Calculated properties

crystal & space group & method & remark & result & expt. \\
\hline
tetragonal Tl2CuFeGa2Te6 & P-4m2 & r²SCAN+rVV10 & - & maximum magnetic moment on an individual atom 3.35 Bohr magnetons; Js 0.00 T; E(lowest non-FM order) − E(FM) -357 meV per magnetic atom & - \\
monoclinic LiTlRhMo2O3(PO4)3 & P2_1/m & r²SCAN+U & - & maximum magnetic moment on an individual atom 0.44 Bohr magnetons; Js 0.00 T; E(lowest non-FM order) − E(FM) -61 meV per magnetic atom & - \\
NiCoMoS4 & Pmmn & r²SCAN+rVV10 & - & maximum magnetic moment on an individual atom 0.80 Bohr magnetons; Js 0.00 T; magnitude of the spin polarisation of the Fermi-level density of states 0.00 % & - \\
tetragonal RbFeTe2 & I-4m2 & r²SCAN & - & maximum magnetic moment on an individual atom 3.44 Bohr magnetons; Js 0.00 T; E(lowest non-FM order) − E(FM) -365 meV per magnetic atom & - \\
monoclinic Ni2InGaO5 & P2 & r²SCAN+U & - & maximum magnetic moment on an individual atom 1.70 Bohr magnetons; Js 0.12 T; E(lowest non-FM order) − E(FM) -50 meV per magnetic atom & - \\
orthorhombic Mn3FeGe3 & Cmc2_1 & r²SCAN & - & maximum magnetic moment on an individual atom 3.43 Bohr magnetons; Js 1.27 T; magnitude of the spin polarisation of the Fermi-level density of states 10 %; E(lowest non-FM order) − E(FM) 7 meV per magnetic atom & - \\
monoclinic V5Pd4Au6 & C2/m & r²SCAN & - & maximum magnetic moment on an individual atom 2.02 Bohr magnetons; Js 0.00 T; magnitude of the spin polarisation of the Fermi-level density of states 0.00 % & - \\
monoclinic NiFeAl2S5 & C2 & r²SCAN+rVV10 & - & maximum magnetic moment on an individual atom 3.39 Bohr magnetons; Js 0.00 T; E(lowest non-FM order) − E(FM) -59 meV per magnetic atom & - \\
tetragonal CuFeO2 & P4_12_12 & r²SCAN+U & - & maximum magnetic moment on an individual atom 3.70 Bohr magnetons; Js 0.00 T; E(lowest non-FM order) − E(FM) -232 meV per magnetic atom & CuFeO2 (delafossite, rhombohedral, R-3m): saturation moment per atom = 1.25 μB (powder, in a saturating field, 8 K, pulsed-field magnetization); CuFeO2 (R-3m): ordered moment = 4.4 μB (for Fe, by neutron diffraction) \\
tetragonal LaFe2Ge2 & I4/mmm & r²SCAN & - & maximum magnetic moment on an individual atom 2.86 Bohr magnetons; Js 0.69 T; magnitude of the spin polarisation of the Fermi-level density of states 41 %; E(lowest non-FM order) − E(FM) 12 meV per magnetic atom & - \\
rhombohedral BiCuNi2O6 & R3 & r²SCAN+U+rVV10 & - & maximum magnetic moment on an individual atom 1.68 Bohr magnetons; Js 0.22 T; E(lowest non-FM order) − E(FM) -47.1 meV per magnetic atom & - \\
orthorhombic TiVO4 & Amm2 & r²SCAN+U & the magnetic order is undecided & maximum magnetic moment on an individual atom 0.79 Bohr magnetons; Js 0.19 T; E(lowest non-FM order) − E(FM) 1 meV per magnetic atom & - \\
orthorhombic VO & Cmcm & HSE06 & - & maximum magnetic moment on an individual atom 2.13 Bohr magnetons; Js 0.00 T; E(lowest non-FM order) − E(FM) -459 meV per magnetic atom & - \\
monoclinic Fr2BiCu3F11 & Pm & r²SCAN+U & the magnetic order is undecided & maximum magnetic moment on an individual atom 0.81 Bohr magnetons; Js 0.00 T; E(lowest non-FM order) − E(FM) -14 meV per magnetic atom & - \\
cubic Fe2CoNi & Fm-3m & r²SCAN & - & maximum magnetic moment on an individual atom 3.12 Bohr magnetons; Js 2.23 T; magnitude of the spin polarisation of the Fermi-level density of states 79 %; E(lowest non-FM order) − E(FM) 166 meV per magnetic atom & - \\
tetragonal V4NiGa3 & P-4m2 & r²SCAN & - & maximum magnetic moment on an individual atom 1.14 Bohr magnetons; Js 0.00 T; magnitude of the spin polarisation of the Fermi-level density of states 0.00 %; E(lowest non-FM order) − E(FM) -60 meV per magnetic atom & - \\
hexagonal LaFeGe & P-6m2 & r²SCAN & - & maximum magnetic moment on an individual atom 2.89 Bohr magnetons; Js 0.00 T; magnitude of the spin polarisation of the Fermi-level density of states 0.00 %; E(lowest non-FM order) − E(FM) -36.4 meV per magnetic atom & - \\
hexagonal NiFe5In6O18 & P-62m & r²SCAN+U+rVV10 & the magnetic order is undecided & maximum magnetic moment on an individual atom 3.88 Bohr magnetons; Js 0.20 T; E(lowest non-FM order) − E(FM) -171 meV per magnetic atom & - \\
monoclinic KSr2Ni2O6 & C2/c & r²SCAN+U & - & maximum magnetic moment on an individual atom 1.95 Bohr magnetons; Js 0.00 T; E(lowest non-FM order) − E(FM) -5 meV per magnetic atom & - \\
monoclinic MnAu6Zn & Cm & r²SCAN & - & maximum magnetic moment on an individual atom 4.23 Bohr magnetons; Js 0.00 T; magnitude of the spin polarisation of the Fermi-level density of states 0.00 %; E(lowest non-FM order) − E(FM) -35 meV per magnetic atom & - \\
trigonal Na3Li2Fe3Zr2Ti2O15 & P321 & HSE06 & - & maximum magnetic moment on an individual atom 3.80 Bohr magnetons; Js 0.00 T; E(lowest non-FM order) − E(FM) -231 meV per magnetic atom & - \\
Li5Mn2CrTi2O10 & C2/m & r²SCAN+U & - & maximum magnetic moment on an individual atom 4.06 Bohr magnetons; Js 0.00 T; E(lowest non-FM order) − E(FM) -49 meV per magnetic atom & - \\
monoclinic MnSb2Se5 & P2_1/c & r²SCAN+rVV10 & the magnetic order is undecided & maximum magnetic moment on an individual atom 3.69 Bohr magnetons; Js 0.19 T; magnitude of the spin polarisation of the Fermi-level density of states 41 %; E(lowest non-FM order) − E(FM) 2 meV per magnetic atom & - \\
cubic MgMn3O4 & P-43m & r²SCAN+U & - & maximum magnetic moment on an individual atom 4.02 Bohr magnetons; Js 0.00 T; E(lowest non-FM order) − E(FM) -141.8 meV per magnetic atom & - \\